Computed values

Within r2SCAN+rVV10, Cu$_2$InBSe$_4$ [I$\bar{4}$2m, No. 121] (elements: metals) is found to have an energy of the cheapest swap of two unlike atoms of 0.90 eV.
Li$_2$GeF$_6$ [P4$_2$/mnm, No. 136] was studied in HSE06, where its theoretical band gap equals 8.86 eV.
Within r2SCAN, orthorhombic CaBi$_2$Nb$_2$O$_9$ is found to have a theoretical band gap of 3.22 eV. As measured, CaBi2Nb2O9 (Cmc21) has a band gap of 3.46 eV (orthorhombic).
Within r2SCAN, a (1 0 0)-oriented surface of Fe$_5$Ni$_7$ [C2/m, No. 12] is found to have a work function of 4.61 eV.
Within the study of doping limits (r2SCAN, against HSE06's band edges), Bi$_2$O$_2$S [Pnnm, No. 58] is found to have a n-type doping limit below the conduction-band bottom of -0.36 eV and a p-type doping limit above the valence-band top of 0.85 eV.
Within r2SCAN, LaMn$_6$Sn$_2$Ge$_4$ [P6/mmm, No. 191] is found to have a volume of 18.1 Å³/atom.
Within r2SCAN, monoclinic CoGe [C2/m] is found to have a volume of 13.0 Å³/atom.
Within r2SCAN, DyNiSi$_2$ [Cmcm, No. 63] is found to have a bulk modulus of 134 GPa.
Sc$_{24}$Al$_{40}$O$_{95}$Te [P1, No. 1] was studied in r2SCAN, where its volume equals 10.2 Å³/atom.
ScVO$_3$ [Pnma, No. 62] was studied in r2SCAN, where its elongation of the equilibrium shape equals 1.004, its flatness of the equilibrium shape equals 1.14, its mean surface energy of the equilibrium shape equals 1.45 J/m², its formation energy of a 5 nm particle equals -3.095 eV per atom and its sphericity of the equilibrium shape equals 0.92.
Within RPBE, a (1 0 0)-oriented surface of Zr$_3$InN [Pm$\bar{3}$m, No. 221] (remark: on the Zr2N side of (100), with the saddle 1.95 eV below the gas) is found to have a barrier to splitting gaseous N2 in RPBE of 0.00 eV.
Within r2SCAN+rVV10, HgCdAsBr [Pmma, No. 51] is found to have a bulk modulus of 27 GPa.
Ra$_2$La$_2$O$_5$ [Cmce, No. 64] was studied in r2SCAN, where its depth of the self-trapped hole's level equals 1.41 eV and its hole self-trapping energy equals 0.477 eV.
Within r2SCAN, the (101) surface of ZrMnGe [Pnma] (slab: large) is found to have an adsorption energy of F by r2SCAN of -2.647 eV.
Within r2SCAN, La$_2$Sc$_2$O$_5$ [Imma, No. 74] is found to have a density of 5.68 g/cm³, an energy above competing phases of 88 meV/atom, a cohesive energy of 6.81 eV/atom and a states at Fermi level of 0.04 per eV per atom.
BaZnGeSe$_4$ [Ama2, No. 40] was studied in r2SCAN+rVV10, where its magnetic moment equals 0.00 μB/atom.
PrPt$_4$B [P6/mmm, No. 191] was studied in r2SCAN, where its bulk modulus equals 196 GPa.
A (1 0 0)-oriented surface of orthorhombic CaBi$_2$Ta$_2$O$_9$ was studied in r2SCAN, where its surface energy equals 0.84 J/m2.
Within HSE06, NaSbF$_6$ [Fm$\bar{3}$m, No. 225] is found to have a theoretical least direct gap of 7.74 eV and a theoretical band gap with spin-orbit coupling of 7.74 eV.
Within r2SCAN+D4, Bi2Ge3Se6 [R3m] is found to have a volume of 25.9 Å³/atom.
β-WB [Cmcm, No. 63] was studied in r2SCAN, where its bulk modulus equals 361 GPa. Experiment gives WB (I41/amd) a bulk modulus of 381 GPa (powder, radial X-ray diffraction in a diamond anvil cell to 36 GPa).
Within r2SCAN, Bi$_3$In$_5$O$_{12}$ [Ia$\bar{3}$d, No. 230] is found to have a volume of 14.5 Å³/atom.
Within r2SCAN+U, without spin-orbit coupling, averaged at 300 K, over all directions, NdFeO3 [Pnma] is found to have a mean hole mass of 1.54 mₑ.
Within r2SCAN, the neutral O vacancy (VO) in PbSb2O6-type CaSb$_2$O$_6$ [P$\bar{3}$1m, No. 162] (oxygen-rich environment) is found to have a formation energy of 4.03 eV.